Computed values

Within PBEsol, CsICl2 [R-3m] is found to have a formation energy per atom of -1.3 eV atom⁻¹. Experimentally, it has a formation enthalpy of -511 kJ/mol (powder, reaction calorimetry with aqueous silver nitrate).
Within LDA, TiSiC2 [P3m1] is found to have a formation energy per atom of -0.1 eV atom⁻¹.
InGa3As4 [P-4m2] was studied in PBEsol, where its formation energy per atom equals -0.3 eV atom⁻¹.
Within PBEsol, VNbCS [R3m] is found to have a formation energy per atom of -0.8 eV atom⁻¹.